At the HISS level, GaRb2H5 (space group No. 107) shows a computed smallest direct gap of 2.823 eV and a hole mass (harmonic mean over directions) of 1.042 m_e. At the HSE06 level, ZnCd3Te4 (space group No. 38) (+1.5% uniaxial strain along [100]) shows a computed smallest direct gap of 1.534 eV, an energy relative to the unstrained cell of 1.042 meV/atom and a uniaxial stress, positive in tension of 0.659 GPa. At the HSE06+D3(BJ) level, AuAgS (space group No. 11) (-1% biaxial strain in the (100) plane) shows a computed smallest direct gap of 0.646 eV, an energy relative to the unstrained cell of 0.889 meV/atom and a mean in-plane stress, positive in tension of -0.698 GPa. At the HSE06 level, InSbGeSe4 (space group No. 160) shows a computed smallest direct gap of 0.945 eV. According to LC-ωPBE+SOC, ScInCu2O4 (space group No. 12) (on the lattice of Cu2InAlO4) has a computed smallest direct gap of 8.596 eV. At the r2SCAN level, Tl2HSI (space group No. 99) shows a computed smallest direct gap of 1.972 eV. According to TASK, Ca3BN3 (space group No. 123) has a computed smallest direct gap of 2.004 eV. At the HSE06 level, HgCd2Mg2Te5 (space group No. 160) (at 1.5 GPa) shows a computed smallest direct gap of 1.395 eV. At the HSE06 level, BiNbO4 (space group Cmc21) (+2% biaxial strain in the (001) plane, other dimensions held) shows a computed smallest direct gap of 3.909 eV. In experiments on BiNbO4 (P-1), the optical gap is 3.36 eV (at an unstated temperature, by diffuse reflectance, on a polycrystal). According to rMGGAC, Au2CaGeS2Se2 (space group No. 5) has a computed smallest direct gap of 1.762 eV. According to r2SCAN, K2AuLiS2 (space group C2/m) has a computed smallest direct gap of 2.490 eV. At the HSE06 level, Hg2Cd3MgTe6 (space group No. 156) (+1.2% uniaxial strain along [1-100]) shows a computed smallest direct gap of 0.830 eV. At the HSE06 level, BaSO4 (space group Cmcm) shows a computed smallest direct gap of 7.560 eV. According to LC-ωPBE, ZnSe (space group No. 160) (-1% biaxial strain in the (0001) plane) has a computed smallest direct gap of 7.254 eV, an energy relative to the unstrained cell of 2.145 meV/atom and a mean in-plane stress, positive in tension of -1.572 GPa. In experiments on unstrained ZnSe (F-43m), the band gap is 2.7 eV (bulk). According to M05-2X, NbAlSn2O6 (space group No. 25) has a computed smallest direct gap of 4.915 eV. At the GW (G0W0 from r²SCAN) level, weberite-type TaLa3O7 (space group No. 63) shows a computed smallest direct gap of 5.406 eV. In the lab, it shows a band gap of 4.6 eV (orthorhombic weberite). At the HSE06 level, Al2GaPAs2 (space group No. 156) shows a computed smallest direct gap of 2.307 eV. According to LC-ωPBE, Li2RbSb (space group No. 160) has a computed smallest direct gap of 4.763 eV. According to r2SCAN, RbPdO6Br (space group P312) (on the lattice of CsPdO6Br) has a computed smallest direct gap of 1.929 eV. According to HSE12, orthorhombic HgO (+1.12% shear strain between [100] and [001]) has a computed smallest direct gap of 3.459 eV. At the HSE06 level, HgBe4S2Te3 (space group R3m) shows a computed smallest direct gap of 0.545 eV. According to HSE06, SnI2 (space group No. 12) has a computed smallest direct gap of 2.386 eV. As measured, SnI2 (layered 2H-PbI2 type (1T) monolayer, P-3m1) has a band gap of 2.9 eV (monolayer, film, scanning tunnelling spectroscopy). According to evGW@r²SCAN, TaKAs2 (space group No. 122) (+1.6% biaxial strain in the (001) plane, other dimensions held) has a computed smallest direct gap of 1.268 eV. At the PBE0 level, AgAlSe2 (space group P3m1) (+0.75% uniaxial strain along [1-100]) shows a computed smallest direct gap of 2.689 eV, an energy relative to the unstrained cell of 0.289 meV/atom and a uniaxial stress, positive in tension of 0.574 GPa. In the lab, unstrained AgAlSe2 (chalcopyrite, I-42d) shows a band gap of 2.55 eV.